Relaxed structures from a DFT study of Br on O's site in MoO3 (Pnma)

They can include metastable forms and reference structures, such as a clean host or a free molecule. Learned potentials proposed many of the starting structures, and made any amorphous part.

A periodic cell (BrMo32O95, charge +1), relaxed in r2SCAN+rVV10 with forces of up to 0.14 eV/Å left:
128
Lattice="0 7.3568 -7.8071 0 -7.3568 -7.8071 -13.7642 0 0" pbc="T T T"
Br -8.133 0.92 -14.389
Mo -5.258 0.92 -13.922
O -5.901 -0.912 -13.662
O -1.231 -0.916 -13.738
O -3.613 0.92 -13.72
O -12.578 0.922 -13.586
O -10.12 -1.262 -13.42
Mo -8.464 -1.228 -13.317
Mo -1.447 -0.921 -12.013
Mo -1.448 2.761 -12.012
O -5.6 -2.773 -11.787
O -3.105 -0.94 -11.838
O -5.68 0.923 -11.813
O -3.105 2.777 -11.838
O -0.921 -2.76 -11.717
O -12.844 -0.926 -11.713
O -8.119 -0.84 -11.677
O -0.91 0.919 -11.703
O -8.118 2.681 -11.676
O -12.843 2.763 -11.708
O -10.665 0.918 -11.642
O -10.685 -2.831 -11.5
Mo -12.349 -2.773 -11.388
Mo -12.321 0.918 -11.415
Mo -5.407 -2.763 -10.056
Mo -5.415 0.921 -10.078
Mo -5.407 4.604 -10.055
O -3.761 0.921 -9.954
O -3.756 -2.772 -9.87
O -7.793 -2.724 -9.887
O -7.793 4.563 -9.885
O -3.757 4.611 -9.867
O -1.244 -4.591 -9.836
O -5.952 -0.918 -9.776
O -1.224 -0.924 -9.838
O -5.953 2.758 -9.771
O -1.224 2.762 -9.838
O -5.974 -4.6 -9.731
O -12.608 -2.759 -9.672
O -12.512 0.916 -9.688
O -7.76 0.92 -9.713
O -12.608 4.602 -9.672
O -9.981 -4.585 -9.644
O -9.958 -0.893 -9.629
O -9.959 2.731 -9.63
Mo -8.333 -4.545 -9.463
Mo -8.306 -0.915 -9.436
Mo -8.306 2.754 -9.436
Mo -1.463 -4.594 -8.113
Mo -1.466 -0.915 -8.117
Mo -1.466 2.754 -8.117
Mo -1.463 6.433 -8.113
O -3.125 -0.905 -7.968
O -3.125 2.743 -7.967
O -3.12 -4.61 -7.942
O -5.645 -2.739 -7.872
O -5.568 0.917 -7.893
O -5.646 4.582 -7.871
O -3.12 6.448 -7.942
O -5.453 -6.439 -7.849
O -0.928 -6.437 -7.813
O -12.882 -4.592 -7.8
O -0.939 -2.755 -7.797
O -12.877 -0.912 -7.806
O -0.929 0.92 -7.814
O -12.878 2.749 -7.81
O -0.939 4.593 -7.797
O -12.879 6.429 -7.796
O -10.724 -6.435 -7.696
O -8.168 -4.244 -7.733
O -10.702 -2.724 -7.708
O -8.099 -0.978 -7.713
O -10.673 0.921 -7.655
O -8.099 2.815 -7.712
O -10.701 4.558 -7.708
O -8.168 6.083 -7.734
Mo -12.385 -6.438 -7.504
Mo -12.356 -2.747 -7.5
Mo -12.333 0.919 -7.498
Mo -12.355 4.582 -7.5
Mo -5.36 -2.756 -6.152
Mo -5.339 0.92 -6.165
Mo -5.36 4.598 -6.151
O -3.705 -2.755 -6.029
O -7.727 0.919 -5.97
O -3.688 0.919 -5.978
O -3.705 4.594 -6.029
O -5.9 -4.604 -5.86
O -1.231 -4.604 -5.931
O -1.248 -0.915 -5.938
O -1.246 2.752 -5.937
O -12.543 -2.745 -5.771
O -7.711 -2.623 -5.751
O -5.896 -0.901 -5.842
O -12.562 0.921 -5.775
O -5.896 2.741 -5.846
O -7.713 4.462 -5.752
O -12.543 4.578 -5.771
O -9.961 -0.872 -5.695
O -9.961 2.708 -5.694
O -10.119 -4.255 -5.611
Mo -8.463 -4.289 -5.51
Mo -8.308 -0.823 -5.523
Mo -8.308 2.661 -5.523
Mo -1.467 -0.92 -4.213
Mo -1.466 2.759 -4.213
O -5.599 -2.749 -3.98
O -3.124 -0.94 -4.04
O -5.672 0.921 -3.959
O -3.124 2.777 -4.04
O -0.921 -2.757 -3.91
O -12.887 -0.914 -3.904
O -0.947 0.919 -3.901
O -12.885 2.751 -3.9
O -8.081 -0.77 -3.795
O -8.081 2.609 -3.795
O -10.685 -2.683 -3.693
O -10.69 0.917 -3.748
Mo -12.349 -2.746 -3.58
Mo -12.35 0.918 -3.593
Mo -5.405 0.92 -2.239
O -3.749 0.92 -2.137
O -1.243 -0.928 -2.029
O -5.975 -0.916 -1.927
O -12.586 0.917 -1.871
O -9.981 -0.932 -1.836
Mo -8.333 -0.972 -1.657
O -7.838 0.92 -1.693

A periodic cell (BrMo32O95, charge -1), relaxed in r2SCAN+rVV10 with forces of up to 0.16 eV/Å left:
128
Lattice="0 7.3568 -7.8071 0 -7.3568 -7.8071 -13.7642 0 0" pbc="T T T"
Br -8.106 0.918 -14.414
Mo -5.251 0.92 -13.926
O -5.865 -0.904 -13.667
O -1.238 -0.915 -13.739
O -3.6 0.92 -13.709
O -12.59 0.922 -13.593
O -10.126 -1.279 -13.481
Mo -8.462 -1.242 -13.405
Mo -1.458 -0.921 -12.009
Mo -1.457 2.761 -12.009
O -5.569 -2.763 -11.779
O -3.113 -0.94 -11.831
O -5.658 0.922 -11.813
O -3.113 2.779 -11.831
O -0.933 -2.76 -11.723
O -12.862 -0.925 -11.716
O -8.131 -0.85 -11.72
O -10.675 0.918 -11.654
O -0.925 0.92 -11.707
O -8.132 2.69 -11.72
O -12.861 2.762 -11.712
O -10.696 -2.822 -11.512
Mo -12.353 -2.772 -11.406
Mo -12.326 0.918 -11.431
Mo -5.41 0.92 -10.078
Mo -5.407 -2.763 -10.048
Mo -5.407 4.604 -10.047
O -3.749 0.92 -9.939
O -1.25 -4.591 -9.838
O -3.75 -2.767 -9.843
O -7.741 -2.7 -9.827
O -5.919 -0.912 -9.773
O -1.236 -0.925 -9.838
O -5.919 2.752 -9.769
O -1.236 2.763 -9.838
O -7.741 4.537 -9.826
O -3.75 4.608 -9.842
O -10.006 -4.594 -9.657
O -5.933 -4.599 -9.737
O -12.623 -2.757 -9.682
O -9.959 -0.889 -9.65
O -12.53 0.917 -9.697
O -7.706 0.919 -9.708
O -12.622 4.6 -9.682
Mo -8.346 -4.562 -9.568
O -9.959 2.725 -9.649
Mo -8.299 -0.911 -9.488
Mo -8.299 2.748 -9.487
Mo -1.471 -4.595 -8.11
Mo -1.479 -0.915 -8.111
Mo -1.479 2.755 -8.112
Mo -1.47 6.434 -8.109
O -3.136 -0.904 -7.957
O -3.135 2.742 -7.958
O -5.425 -6.438 -7.852
O -3.126 -4.616 -7.937
O -5.622 -2.739 -7.866
O -5.55 0.918 -7.88
O -5.622 4.581 -7.865
O -3.125 6.454 -7.938
O -0.935 -6.437 -7.819
O -12.892 -4.591 -7.802
O -8.161 -4.238 -7.766
O -0.953 -2.756 -7.803
O -12.899 -0.911 -7.81
O -0.944 0.92 -7.819
O -12.899 2.747 -7.814
O -0.952 4.594 -7.803
O -8.161 6.076 -7.767
O -12.89 6.428 -7.799
O -10.728 -6.435 -7.701
O -10.713 -2.703 -7.731
O -8.106 -0.925 -7.713
O -10.688 0.92 -7.67
O -8.104 2.763 -7.713
O -10.713 4.538 -7.73
Mo -12.383 -6.438 -7.519
Mo -12.36 -2.745 -7.518
Mo -12.344 0.918 -7.513
Mo -12.36 4.58 -7.517
Mo -5.322 0.92 -6.154
Mo -5.353 -2.758 -6.147
Mo -5.353 4.6 -6.147
O -3.69 -2.772 -6.014
O -3.664 0.919 -5.963
O -3.69 4.612 -6.014
O -5.866 -4.612 -5.863
O -1.238 -4.604 -5.931
O -1.255 -0.915 -5.938
O -1.255 2.753 -5.937
O -12.556 -2.742 -5.781
O -5.831 -0.905 -5.843
O -12.579 0.921 -5.782
O -7.661 0.92 -5.828
O -5.83 2.746 -5.847
O -12.556 4.575 -5.781
O -10.126 -4.238 -5.674
O -7.638 -2.627 -5.724
O -9.978 -0.865 -5.696
O -9.977 2.703 -5.698
O -7.638 4.466 -5.725
Mo -8.462 -4.277 -5.599
Mo -8.315 -0.836 -5.599
Mo -8.315 2.675 -5.6
Mo -1.477 -0.921 -4.209
Mo -1.477 2.76 -4.208
O -5.569 -2.758 -3.972
O -3.132 -0.946 -4.033
O -5.642 0.921 -3.957
O -3.132 2.784 -4.032
O -0.932 -2.758 -3.916
O -12.899 -0.914 -3.905
O -0.962 0.919 -3.906
O -12.9 2.751 -3.902
O -8.093 -0.829 -3.786
O -10.7 0.918 -3.758
O -8.093 2.666 -3.787
O -10.695 -2.695 -3.705
Mo -12.353 -2.748 -3.598
Mo -12.354 0.918 -3.607
Mo -5.4 0.921 -2.236
O -3.737 0.919 -2.123
O -1.249 -0.928 -2.03
O -10.006 -0.924 -1.851
O -5.934 -0.917 -1.933
O -12.597 0.917 -1.878
Mo -8.346 -0.956 -1.761
O -7.804 0.919 -1.694

A periodic cell (BrMo32O95, atomic moments summing to 0.9 μB), relaxed in r2SCAN+rVV10 with forces of up to 0.16 eV/Å left:
128
Lattice="0 7.3568 -7.8071 0 -7.3568 -7.8071 -13.7642 0 0" pbc="T T T"
Br -8.125 0.919 -14.405
Mo -5.26 0.92 -13.922
O -5.889 -0.908 -13.663
O -1.235 -0.915 -13.737
O -3.612 0.92 -13.71
O -12.588 0.922 -13.586
O -10.123 -1.272 -13.449
Mo -8.461 -1.236 -13.362
Mo -1.453 -0.921 -12.01
Mo -1.453 2.761 -12.01
O -5.581 -2.767 -11.781
O -3.109 -0.94 -11.833
O -5.671 0.922 -11.813
O -3.109 2.779 -11.833
O -0.928 -2.759 -11.715
O -12.853 -0.925 -11.714
O -8.127 -0.841 -11.699
O -0.92 0.92 -11.699
O -8.127 2.682 -11.698
O -12.852 2.762 -11.709
O -10.672 0.918 -11.644
O -10.692 -2.825 -11.501
Mo -12.353 -2.772 -11.392
Mo -12.325 0.918 -11.418
Mo -5.414 0.92 -10.077
Mo -5.41 -2.763 -10.049
Mo -5.41 4.603 -10.049
O -3.755 -2.77 -9.852
O -3.755 0.92 -9.948
O -3.756 4.61 -9.85
O -1.248 -4.59 -9.835
O -7.765 -2.704 -9.849
O -5.934 -0.914 -9.772
O -1.231 -0.924 -9.835
O -5.934 2.754 -9.768
O -1.231 2.762 -9.836
O -7.765 4.542 -9.848
O -5.957 -4.599 -9.734
O -12.618 -2.758 -9.674
O -12.521 0.916 -9.689
O -7.732 0.919 -9.713
O -12.617 4.601 -9.674
O -9.999 -4.593 -9.646
O -9.96 -0.891 -9.638
O -9.96 2.727 -9.637
Mo -8.343 -4.556 -9.515
Mo -8.303 -0.914 -9.457
Mo -8.303 2.75 -9.457
Mo -1.468 -4.594 -8.11
Mo -1.473 -0.915 -8.113
Mo -1.472 2.754 -8.113
Mo -1.467 6.434 -8.11
O -3.13 -0.903 -7.96
O -3.13 2.74 -7.96
O -3.124 -4.614 -7.938
O -5.633 -2.739 -7.867
O -5.554 0.917 -7.886
O -5.633 4.581 -7.867
O -3.123 6.452 -7.938
O -5.439 -6.438 -7.848
O -0.934 -6.437 -7.812
O -12.888 -4.592 -7.801
O -0.949 -2.755 -7.795
O -12.887 -0.912 -7.808
O -0.937 0.92 -7.811
O -12.887 2.748 -7.812
O -0.948 4.594 -7.795
O -12.886 6.429 -7.798
O -10.731 -6.435 -7.693
O -8.167 -4.235 -7.749
O -10.71 -2.713 -7.716
O -8.106 -0.946 -7.71
O -10.681 0.92 -7.655
O -8.105 2.782 -7.71
O -10.709 4.549 -7.715
O -8.167 6.072 -7.749
Mo -12.388 -6.438 -7.505
Mo -12.359 -2.746 -7.504
Mo -12.339 0.918 -7.5
Mo -12.359 4.582 -7.504
Mo -5.332 0.92 -6.158
Mo -5.359 -2.758 -6.148
Mo -5.359 4.599 -6.148
O -3.7 -2.769 -6.019
O -3.677 0.92 -5.963
O -3.699 4.609 -6.019
O -5.889 -4.608 -5.86
O -1.235 -4.604 -5.929
O -1.251 -0.915 -5.936
O -7.686 0.919 -5.882
O -1.25 2.752 -5.935
O -12.551 -2.744 -5.773
O -5.858 -0.904 -5.841
O -12.573 0.922 -5.776
O -5.858 2.744 -5.845
O -12.551 4.577 -5.773
O -7.667 -2.623 -5.727
O -9.975 -0.872 -5.688
O -9.975 2.71 -5.688
O -7.668 4.462 -5.728
Mo -8.461 -4.282 -5.555
O -10.123 -4.244 -5.642
Mo -8.315 -0.831 -5.554
Mo -8.315 2.669 -5.554
Mo -1.472 -0.921 -4.21
Mo -1.472 2.76 -4.21
O -5.581 -2.755 -3.973
O -3.128 -0.945 -4.035
O -5.659 0.921 -3.955
O -3.127 2.782 -4.036
O -0.928 -2.757 -3.908
O -12.892 -0.914 -3.905
O -0.956 0.919 -3.899
O -12.892 2.751 -3.901
O -8.094 -0.803 -3.784
O -8.094 2.64 -3.784
O -10.692 -2.69 -3.693
O -10.697 0.918 -3.748
Mo -12.353 -2.747 -3.584
Mo -12.353 0.918 -3.595
Mo -5.409 0.92 -2.236
O -3.748 0.92 -2.127
O -1.247 -0.928 -2.027
O -5.958 -0.917 -1.929
O -12.594 0.917 -1.872
O -9.999 -0.925 -1.839
Mo -8.343 -0.963 -1.708
O -7.82 0.919 -1.677

A periodic cell (BrMo64O191, charge +1), relaxed in r2SCAN+rVV10:
256
Lattice="0 0 -15.6142 13.7642 0 -7.8071 0 -14.7136 -7.8071" pbc="T T T"
Mo 12.249 -11.948 -27.627
O 8.102 -13.793 -27.408
O 10.595 -11.946 -27.446
O 12.792 -13.794 -27.326
O 12.789 -10.117 -27.331
Mo 8.325 -13.794 -25.684
Mo 8.337 -10.096 -25.685
O 9.982 -13.795 -25.511
O 12.496 -11.961 -25.457
O 9.994 -10.096 -25.515
O 12.5 -8.285 -25.455
O 5.977 -13.794 -25.368
O 7.807 -11.946 -25.381
Mo 12.276 -11.96 -23.729
Mo 12.275 -8.294 -23.729
Mo 12.239 -4.642 -23.725
O 10.621 -11.955 -23.563
O 10.62 -8.281 -23.565
O 10.583 -4.649 -23.572
O 8.099 -13.793 -23.506
O 8.113 -10.108 -23.505
O 8.088 -6.429 -23.505
O 12.816 -13.794 -23.417
O 5.663 -11.928 -23.356
O 12.816 -10.125 -23.421
O 12.81 -6.454 -23.417
O 12.737 -2.784 -23.417
Br 3.33 -13.794 -23.311
Mo 1.043 -13.794 -23.103
Mo 8.322 -13.794 -21.781
Mo 8.325 -10.104 -21.779
Mo 8.31 -6.434 -21.779
Mo 8.307 -2.764 -21.779
O 9.978 -13.794 -21.615
O 12.495 -11.958 -21.552
O 9.981 -10.105 -21.605
O 12.501 -8.285 -21.551
O 9.967 -6.435 -21.613
O 12.485 -4.61 -21.554
O 9.966 -2.78 -21.617
O 12.441 -0.913 -21.557
O 5.946 -13.794 -21.469
O 7.792 -11.953 -21.477
O 5.994 -10.104 -21.46
O 7.785 -8.271 -21.472
O 5.942 -6.438 -21.473
O 7.768 -4.6 -21.469
O 1.036 -13.795 -21.398
O 1.137 -10.128 -21.389
O 3.815 -11.869 -21.266
O 3.764 -8.297 -21.341
Mo 5.421 -8.27 -21.163
Mo 5.477 -11.933 -21.133
Mo 12.259 -11.955 -19.83
Mo 12.271 -8.278 -19.826
Mo 12.267 -4.606 -19.826
Mo 12.249 -0.926 -19.821
O 10.602 -11.949 -19.673
O 10.615 -8.272 -19.666
O 10.612 -4.615 -19.66
O 8.095 -13.793 -19.599
O 8.093 -10.116 -19.599
O 8.085 -6.442 -19.602
O 8.109 -2.769 -19.601
O 10.595 -0.927 -19.64
O 12.78 -13.795 -19.511
O 0.839 -11.962 -19.51
O 12.797 -10.118 -19.511
O 0.866 -8.281 -19.513
O 12.809 -6.438 -19.519
O 12.788 -2.757 -19.524
O 2.998 -13.795 -19.447
O 5.7 -11.955 -19.412
O 3.041 -10.118 -19.372
O 5.631 -8.275 -19.436
O 3.058 -6.438 -19.371
O 5.637 -4.604 -19.438
Mo 1.353 -13.794 -19.168
Mo 1.387 -10.118 -19.201
Mo 1.402 -6.439 -19.204
Mo 8.31 -13.794 -17.872
Mo 8.306 -10.114 -17.873
Mo 8.316 -6.446 -17.877
Mo 8.337 -2.778 -17.878
O 9.967 -13.794 -17.702
O 9.964 -10.099 -17.704
O 9.973 -6.449 -17.718
O 9.995 -2.778 -17.709
O 5.959 -13.793 -17.552
O 7.781 -11.953 -17.558
O 12.428 -11.944 -17.63
O 5.943 -10.118 -17.559
O 7.766 -8.279 -17.569
O 12.48 -8.261 -17.639
O 5.945 -6.44 -17.564
O 7.799 -4.612 -17.566
O 12.499 -4.592 -17.648
O 6.017 -2.785 -17.584
O 7.807 -0.928 -17.574
O 12.496 -0.914 -17.65
O 1.174 -10.128 -17.474
O 1.182 -6.441 -17.477
O 1.15 -2.742 -17.47
O 3.844 -1.024 -17.506
O 1.209 -13.794 -17.446
O 3.764 -11.976 -17.44
O 3.751 -8.282 -17.422
O 3.77 -4.577 -17.414
Mo 5.419 -11.957 -17.253
Mo 5.409 -8.28 -17.257
Mo 5.429 -4.607 -17.259
Mo 5.498 -0.953 -17.288
Mo 12.178 -11.893 -15.915
Mo 12.238 -8.233 -15.917
Mo 12.275 -4.582 -15.922
Mo 12.276 -0.915 -15.922
O 10.523 -11.922 -15.756
O 10.583 -8.226 -15.763
O 10.619 -4.595 -15.758
O 10.621 -0.92 -15.756
O 8.085 -13.793 -15.695
O 8.08 -10.107 -15.696
O 8.087 -6.445 -15.698
O 8.113 -2.765 -15.698
O 12.751 -13.794 -15.624
O 0.876 -11.963 -15.593
O 12.737 -10.092 -15.61
O 0.883 -8.285 -15.608
O 12.81 -6.421 -15.61
O 0.865 -4.603 -15.607
O 12.816 -2.751 -15.614
O 0.739 -0.921 -15.602
O 5.627 -11.952 -15.524
O 3.069 -10.136 -15.46
O 5.63 -8.274 -15.532
O 3.067 -6.438 -15.467
O 5.655 -4.59 -15.534
O 3.008 -2.703 -15.469
O 5.663 -0.946 -15.549
O 3.072 -13.793 -15.436
Mo 1.416 -13.794 -15.27
Mo 1.413 -10.126 -15.294
Mo 1.411 -6.455 -15.303
Mo 1.354 -2.782 -15.306
Mo 8.311 -13.793 -13.971
Mo 8.307 -10.109 -13.972
Mo 8.31 -6.44 -13.972
Mo 8.325 -2.769 -13.973
O 9.97 -13.794 -13.808
O 9.966 -10.094 -13.809
O 9.967 -6.44 -13.805
O 9.982 -2.77 -13.798
O 5.96 -13.793 -13.67
O 7.786 -11.951 -13.669
O 12.44 -11.962 -13.749
O 5.947 -10.112 -13.664
O 7.767 -8.273 -13.661
O 12.485 -8.265 -13.747
O 5.941 -6.435 -13.665
O 7.786 -4.603 -13.665
O 12.502 -4.591 -13.744
O 5.995 -2.769 -13.654
O 7.792 -0.921 -13.67
O 12.495 -0.919 -13.745
O 1.182 -10.119 -13.57
O 1.185 -6.441 -13.579
O 1.136 -2.747 -13.581
O 1.192 -13.794 -13.544
O 3.764 -11.967 -13.475
O 3.753 -8.28 -13.518
O 3.765 -4.573 -13.533
O 3.816 -1.005 -13.459
Mo 5.426 -11.956 -13.359
Mo 5.411 -8.277 -13.355
Mo 5.421 -4.602 -13.356
Mo 5.477 -0.941 -13.326
Mo 12.267 -8.268 -12.018
Mo 12.272 -4.598 -12.02
Mo 12.26 -0.921 -12.023
O 10.612 -8.259 -11.851
O 10.616 -4.605 -11.859
O 10.603 -0.928 -11.867
O 8.109 -10.104 -11.794
O 8.085 -6.431 -11.795
O 8.093 -2.757 -11.793
O 0.85 -11.956 -11.698
O 0.862 -8.276 -11.696
O 12.81 -6.437 -11.712
O 0.865 -4.594 -11.705
O 12.798 -2.758 -11.704
O 0.839 -0.913 -11.702
O 5.707 -11.953 -11.643
O 3.042 -10.102 -11.557
O 5.636 -8.27 -11.63
O 3.057 -6.436 -11.564
O 5.632 -4.598 -11.629
O 3.04 -2.755 -11.563
O 5.7 -0.919 -11.605
O 3.04 -13.792 -11.473
Mo 1.377 -13.794 -11.385
Mo 1.387 -10.116 -11.393
Mo 1.401 -6.436 -11.397
Mo 1.386 -2.757 -11.393
Mo 8.315 -6.427 -10.07
Mo 8.307 -2.76 -10.067
O 9.972 -6.426 -9.911
O 9.964 -2.776 -9.898
O 6.018 -10.089 -9.776
O 7.799 -8.262 -9.759
O 5.944 -6.433 -9.757
O 7.766 -4.594 -9.762
O 12.481 -4.615 -9.832
O 5.944 -2.756 -9.752
O 7.782 -0.92 -9.751
O 12.429 -0.932 -9.824
O 1.079 -13.794 -9.664
O 3.844 -11.85 -9.698
O 1.149 -10.133 -9.664
O 1.181 -6.434 -9.67
O 1.173 -2.746 -9.666
O 3.77 -8.299 -9.605
O 3.752 -4.59 -9.616
O 3.764 -0.898 -9.632
Mo 5.498 -11.921 -9.481
Mo 5.428 -8.266 -9.451
Mo 5.409 -4.593 -9.45
Mo 5.419 -0.916 -9.445
Mo 12.178 -0.982 -8.108
O 10.523 -0.953 -7.95
O 8.081 -2.766 -7.889
O 0.739 -11.954 -7.794
O 0.865 -8.272 -7.8
O 0.883 -4.589 -7.801
O 0.876 -0.911 -7.785
O 3.007 -10.173 -7.663
O 5.655 -8.284 -7.726
O 3.067 -6.435 -7.662
O 5.63 -4.599 -7.725
O 3.068 -2.738 -7.652
O 5.627 -0.922 -7.717
Mo 1.353 -10.093 -7.5
Mo 1.411 -6.42 -7.497
Mo 1.412 -2.748 -7.487
O 5.947 -2.76 -5.856
O 7.786 -0.923 -5.862
O 1.186 -6.434 -5.772
O 1.182 -2.755 -5.762
O 3.753 -4.595 -5.711
O 3.764 -0.905 -5.668
Mo 5.426 -0.917 -5.552
Mo 5.411 -4.596 -5.548
O 0.863 -4.599 -3.889
O 0.851 -0.918 -3.89
O 3.042 -2.77 -3.75
O 5.707 -0.92 -3.836
Mo 1.388 -2.759 -3.585

A periodic cell (BrMo32O95, charge +1), relaxed in HSE06 with forces of up to 0.34 eV/Å left:
128
Lattice="0 7.3568 -7.8071 0 -7.3568 -7.8071 -13.7642 0 0" pbc="T T T"
Mo -5.432 0.92 -13.992
O -3.79 0.919 -13.812
O -5.944 -0.92 -13.683
O -1.282 -0.91 -13.747
O -7.756 0.92 -13.66
O -12.702 0.921 -13.604
O -9.861 -0.996 -13.478
Mo -8.217 -0.934 -13.321
Mo -1.47 -0.924 -12.03
Mo -1.47 2.765 -12.03
O -5.61 -2.748 -11.793
O -3.104 -0.916 -11.836
O -5.63 0.92 -11.795
O -3.104 2.756 -11.837
O -0.955 -2.758 -11.721
O -12.932 -0.912 -11.685
O -0.936 0.92 -11.722
O -12.932 2.752 -11.684
O -10.774 -2.741 -11.565
O -8.007 -0.914 -11.617
O -10.809 0.92 -11.638
O -8.007 2.753 -11.617
Mo -12.409 -2.758 -11.376
Mo -12.432 0.92 -11.341
Mo -5.41 -2.743 -10.087
Mo -5.411 0.92 -10.087
Mo -5.41 4.583 -10.087
O -3.769 -2.749 -9.895
O -3.77 0.92 -9.917
O -3.769 4.588 -9.896
O -5.935 -4.59 -9.782
O -1.296 -4.586 -9.822
O -7.694 -2.738 -9.764
O -5.923 -0.911 -9.766
O -1.255 -0.905 -9.829
O -1.256 2.746 -9.829
O -5.923 2.75 -9.764
O -7.693 4.578 -9.765
O -9.838 -4.506 -9.715
O -12.616 -2.767 -9.665
O -7.738 0.92 -9.74
O -12.616 4.608 -9.665
O -9.887 -0.925 -9.633
O -12.555 0.919 -9.633
O -9.887 2.765 -9.632
Mo -8.204 -4.573 -9.472
Mo -8.247 -0.914 -9.44
Mo -8.247 2.754 -9.44
Mo -1.525 -4.539 -8.124
Mo -1.48 -0.894 -8.123
Mo -1.48 2.734 -8.123
Mo -1.526 6.378 -8.123
O -3.117 -0.881 -7.955
O -3.117 2.721 -7.955
O -5.637 -6.438 -7.892
O -3.161 -4.58 -7.948
O -5.619 -2.758 -7.891
O -5.62 0.919 -7.891
O -5.619 4.599 -7.891
O -3.161 6.42 -7.949
O -0.957 -6.437 -7.828
O -12.997 -4.607 -7.788
O -8.056 -4.583 -7.756
O -0.983 -2.739 -7.809
O -12.886 -0.917 -7.778
O -0.924 0.92 -7.802
O -12.886 2.756 -7.779
O -0.984 4.579 -7.809
O -12.995 6.446 -7.787
O -8.056 6.422 -7.756
Br -10.415 -6.435 -7.71
O -10.779 -2.813 -7.666
O -8.058 -0.931 -7.729
O -8.057 2.771 -7.729
O -10.778 4.652 -7.666
O -10.721 0.92 -7.632
Mo -12.679 -6.437 -7.479
Mo -12.413 -2.741 -7.483
Mo -12.359 0.92 -7.459
Mo -12.413 4.582 -7.483
Mo -5.42 -2.75 -6.184
Mo -5.417 0.92 -6.184
Mo -5.42 4.59 -6.184
O -3.778 -2.753 -5.996
O -3.778 0.92 -5.997
O -3.779 4.593 -5.996
O -5.944 -4.597 -5.877
O -1.282 -4.607 -5.939
O -5.93 -0.916 -5.874
O -1.255 -0.913 -5.938
O -7.747 0.92 -5.867
O -5.931 2.756 -5.875
O -1.255 2.753 -5.937
O -12.615 -2.775 -5.776
O -7.709 -2.755 -5.847
O -12.575 0.921 -5.752
O -12.614 4.614 -5.776
O -7.71 4.595 -5.848
O -9.86 -4.519 -5.67
O -9.895 -0.938 -5.698
O -9.895 2.777 -5.699
Mo -8.25 -0.916 -5.55
Mo -8.25 2.756 -5.551
Mo -8.216 -4.583 -5.514
Mo -1.466 -0.915 -4.231
Mo -1.466 2.755 -4.231
O -3.103 2.755 -4.05
O -5.61 -2.77 -3.987
O -3.103 -0.914 -4.05
O -5.625 0.921 -3.989
O -0.955 -2.758 -3.914
O -12.914 -0.921 -3.888
O -0.953 0.92 -3.906
O -12.914 2.761 -3.887
O -10.774 -2.776 -3.757
O -8.006 -0.921 -3.848
O -8.006 2.76 -3.849
O -10.76 0.92 -3.702
Mo -12.409 -2.759 -3.569
Mo -12.403 0.92 -3.572
Mo -5.428 0.92 -2.282
O -3.788 0.92 -2.089
O -5.934 -0.927 -1.976
O -1.296 -0.931 -2.015
O -7.731 0.92 -1.952
O -9.838 -1.012 -1.907
O -12.662 0.919 -1.865
Mo -8.204 -0.943 -1.665
